Within SevenNet-0 (machine-learned potential), ZrNi<sub>2</sub>Sb (P6<sub>3</sub>/mmc) is found to have a bulk elastic modulus of 142 GPa.
Within PBEsol, TaAl<sub>2</sub> (Cmmm) is found to have a bulk elastic modulus of 145 GPa.
Within MACE-MPA-0 (machine-learned potential), Cs2NiO2 (I4/mmm) (on the lattice of Rb2NiO2) is found to have a bulk elastic modulus of 45 GPa.
MgZn<sub>5</sub>S<sub>6</sub> (R3) was studied in MACE-MPA-0 (machine-learned potential), where its bulk elastic modulus equals 66 GPa.
Measurements on Co (Fm-3m) find a bulk modulus of 187 GPa (fcc). β-Co was studied in PBE, where its bulk elastic modulus equals 215 GPa.
HfSiC2 (Cm) was studied in SevenNet-0 (machine-learned potential), where its bulk elastic modulus equals 185 GPa.
cubic perovskite CsSnBr<sub>3</sub> was studied in PBEsol+D3, where its bulk elastic modulus equals 27 GPa.
Experimentally, unstrained InN (Fm-3m) has a bulk modulus of 170 GPa. rock-salt InN (using the ScN cell parameters) was studied in PET-OMat-S (machine-learned potential), where its bulk elastic modulus equals 258 GPa.